DFT results

HSE06 predicts that the Cd₄HgS₄Se(100) surface (space group #44) (8.3 Å thick) has a calculated smallest direct gap of 2.121 eV.

r2SCAN gives a Li substitutional on Ni (Li_Ni) in NiCuSn₂ intermetallic (space group #51) (substitution level 1/8) a substitution energy of 0.1 eV.

HSE06 predicts that a neutral vacancy on the Ru sublattice (V_Ru) in RuCuCo₂Al₄ intermetallic (space group #139) (32-site supercell, all Δμ = 0 relative to the elemental phases) (remark: doubtful: it includes the strain energy of another functional's geometry) has a formation energy of 1.8 eV.

HSE06 gives a slab cut parallel to the (100) plane of CuZn₂Al intermetallic (about 9 Å thick, orientation given in the ordered crystal's axes, with indium in place of the outermost aluminum) a density of states within about 0.2 eV of the Fermi level of 0.200 states/eV per atom.

PBEsol predicts that a neutral vacancy on the Ag sublattice (V_Ag) in BaSrAg₂Zn₂ intermetallic (space group #164) (24-atom host supercell) has a density of states within about 0.4 eV of the Fermi level of 0.651 states/eV per atom.

r2SCAN predicts that a Mg substitutional on Ti (Mg_Ti) in titanium disilicide (TiSi₂) (space group #153) (substitution level 1/9) has a density of states within about 0.4 eV of the Fermi level of 0.383 states/eV per atom.

PBEsol predicts that the hexagonal Ti₃Sn(101̄1) surface (10.3 Å thick) has a surface energy of 2.1 J/m².

Measurements on Cu3Nb2O8 (P-1) find an ordered moment of 0.89 μB (for Cu, the larger of two copper sites' moments, at 1.6 K, by neutron diffraction, on a powder). HSE06 predicts that copper niobium oxide (Cu₃Nb₂O₈) (space group #2) (remark: not the ground state) has a calculated gap between filled and empty levels of 2.859 eV and a largest spin moment on one atom of 0.740 μB.

PET-OMat-S (machine-learned potential) predicts that yttrium telluride (Y₅Te) (space group #123) has a volume of 31 Å³ per atom.

HSE06 gives the (112̄0) surface plane of ruthenium bismuth oxide (Ru₂BiO₆) (space group #162) (10.4 Å thick) (remark: doubtful: it includes the strain energy of another functional's geometry) a surface energy of 0.8 J/m².

r2SCAN gives InAl2GaP3Sb (space group Pm) a volume of 24 Å³ per atom.

HSE06 predicts that the (11-20) surface of Ba2Pt6SiAs (space group R-3m) (13.4 Å film) (remark: doubtful: it includes the strain energy of another functional's geometry) has a surface energy of 0.8 J/m².

LDA gives a Be-on-Ag substitution in chalcopyrite silver gallium ditelluride (1-in-8 replacement) (remark: doubtful: it includes the strain energy of another functional's geometry) a substitution energy of 0.4 eV.

r2SCAN gives a Ga substitutional on Ir (Ga_Ir) in calcium iridium oxide (Ca₄IrO₆) (space group #167) (substitution level 1/4) a substitution energy of -2.7 eV.

HSE06 predicts that a neutral Au interstitial in Ba2Pt3AuGa4 (space group P-4m2) (30-atom cell) has a density of states within about 0.4 eV of the Fermi level of 0.406 states/eV per atom.

r2SCAN gives the (100) surface plane of zirconium cobalt phosphide (ZrCo₂P₂) (space group #139) (7.3 Å thick) a calculated band gap of 0.0 eV.